Calculated properties

At the PET-OMAD-S (machine-learned potential) level, Cd2Hg2Se3Te (space group R3m) shows a polycrystalline shear modulus in the Voigt-Reuss-Hill approximation of 13.46 GPa, a VRH-averaged elastic modulus E of 36.87 GPa, an elastic constant C<sub>11</sub> of 69.97 GPa, an elastic constant C<sub>12</sub> of 37.85 GPa, an elastic constant C<sub>13</sub> of 33.52 GPa and an elastic constant C<sub>33</sub> of 74.88 GPa.
At the GGA-PBEsol level, ZnLi3 (space group Pm-3m) (remark: without LO-TO splitting) shows an ω<sub>max</sub>(Γ) of 408 cm^-1.
According to GGA-PBEsol, HgI<sub>3</sub> (mercury iodide) (space group C2) has a D<sub>calc</sub> of 5.723 g/cm³, a ⟨d<sub>NN</sub>⟩ of 2.822 Å, an a of 12.80 Å, a b of 6.683 Å, a β (conventional cell) of 120.9 ° and an avg. NN distance at the I site (2 neighbors) of 2.845 Å.
At the GGA-PBEsol level, Cd3Cu (space group Pmm2) shows an average volume per atom of 18 Å³/atom.
At the AM05 level, vacancy-ordered double perovskite cesium hafnium chloride shows an average ε<sub>∞</sub> of 2.865, an orientationally averaged refractive index in the long-wavelength limit of 1.693 and a double refraction (n<sub>e</sub> − n<sub>o</sub>) of 0.000.
At the r²SCAN level, Mo<sub>2</sub>GaC (molybdenum gallium carbide) (space group R3m) shows an a of 3.022 Å, a lattice parameter c of 19.93 Å, a D<sub>calc</sub> of 8.649 g/cm³ and a ⟨d<sub>NN</sub>⟩ of 2.270 Å. Measurements on Mo2GaC (P63/mmc) find a density of 8.79 g/cm³ (theoretical density from lattice parameters).
At the PET-OMAD-S (machine-learned potential) level, HfTi<sub>5</sub>Mo<sub>2</sub>Ga<sub>4</sub> intermetallic (space group C2/m) shows a lowest zone-centre optic mode frequency (negative when imaginary) of 71.18 cm^-1.
At the PET-MAD-S 1.6 (machine-learned potential) level, KGa<sub>2</sub>F<sub>7</sub> (potassium gallium fluoride) (space group Cmmm) (remark: doubtful: the cell is unstable against strain in DFT) shows a polycrystalline shear modulus in the Voigt-Reuss-Hill approximation of 34.38 GPa, a VRH-averaged elastic modulus E of 92.47 GPa, an isotropic Poisson ratio (VRH) of 0.345, a speed of sound (longitudinal, polycrystalline) of 5.831 km s⁻¹, an isotropic aggregate V<sub>S</sub> of 2.837 km s⁻¹ and an elastic Debye temperature θ<sub>D</sub> of 413.2 K.
At the rVV10 level, MgBi<sub>2</sub>Te<sub>4</sub> (magnesium bismuth telluride) (space group R-3m) ([0001]–[1-100] shear strain: +3.6%) (remark: without LO-TO splitting) shows an ω<sub>max</sub>(Γ) of 203 cm^-1.
According to GGA-PBEsol, RbLi2Sb (space group R3m) (remark: doubtful: the gap is so narrow that the bands may be inverted) has a conduction-band effective mass of 0.16 mₑ.
At the GGA-PBEsol level, Ba2MgCdZn2Se6 (space group C2/m) (-1.6% biaxial strain in the (010) plane) shows a total (electronic + ionic) dielectric constant of 16.
According to PET-OMAD-S (machine-learned potential), BaAgAuTe2 (space group Cmme) (remark: without LO-TO splitting) has an ω<sub>max</sub>(Γ) of 198 cm^-1.
According to HLE16, CaSnTe<sub>2</sub> (calcium tin telluride) (space group P4/mmm) (remark: doubtful) has an average ε<sub>∞</sub> of 16.67 and an orientationally averaged refractive index in the long-wavelength limit of 4.082.
At the r²SCAN level, Li<sub>2</sub>CdSiSe<sub>2</sub>Te<sub>2</sub> (space group C2) shows an avg. NN distance at the Si site (4 neighbors) of 2.406 Å.
At the GGA-PBEsol level, LuIn<sub>2</sub>GaN<sub>4</sub> (lutetium indium gallium nitride) (space group P3m1) shows an enthalpy of formation of -0.5 eV/atom.
According to PBEsol+SOC, VNb<sub>3</sub> intermetallic (space group Fm-3m) has a D(E) averaged from about 0.2 eV below to about 0.2 eV above E<sub>F</sub> of 1.545 states/eV per atom and a ⟨v<sub>F</sub>⟩ of 4.492 10⁵ m/s.
At the GGA-PBEsol level, NbMo<sub>3</sub>Pd<sub>8</sub> intermetallic (space group C2/m) shows a lowest zone-centre optic mode frequency (negative when imaginary) of 93.70 cm^-1.
At the rSCAN level, Cu<sub>5</sub>ZnAl<sub>2</sub> intermetallic (space group Cmmm) (remark: doubtful: it includes the strain energy of another functional's geometry) shows an enthalpy of formation of -0.2 eV/atom.
According to r²SCAN, MnPt<sub>5</sub>Fe<sub>2</sub> intermetallic (space group I4/mmm) (remark: not the ground state; without LO-TO splitting) has an ω<sub>max</sub>(Γ) of 234 cm^-1.
According to TPSS, HfAl5 (space group Cmmm) (+2% uniaxial strain along [001], other dimensions held) has a D(E) averaged from about 0.2 eV below to about 0.2 eV above E<sub>F</sub> of 0.546 states/eV per atom, a strain energy per atom of 2.820 meV atom⁻¹ and a uniaxial tensile stress (negative in compression) of 2.815 GPa.
According to r²SCAN, wurtzite zinc telluride (space group P6<sub>3</sub>mc) (under 1 GPa pressure) has an average volume per atom of 28 Å³/atom. When ZnTe (P63mc) at ambient pressure is measured, the volume is 27.59 Å³/atom (diffraction).
According to r²SCAN, AgCuIn<sub>2</sub>Te<sub>4</sub> (silver copper indium telluride) (space group I-4) (under 3 GPa pressure) has a lowest zone-centre optic mode frequency (negative when imaginary) of 33.08 cm^-1.
At the MACE-MPA-0 (machine-learned potential) level, SrLa<sub>2</sub>HfO<sub>6</sub> (strontium lanthanum hafnium oxide) (space group R3) shows an enthalpy of formation of -3.5 eV/atom.
According to GGA-PBEsol, MgZnAl<sub>4</sub>O<sub>8</sub> (magnesium zinc aluminum oxide) (space group R3m) has a bulk elastic modulus of 197 GPa.